Simulation summary

formula & symmetry & functional & volume [Å³/atom] & experimental value \\
\hline
PbI2 & Pmmn & rev-vdW-DF2 & 43.4 & PbI2 (R-3m): volume = 41.84 Å³/atom (diffraction) \\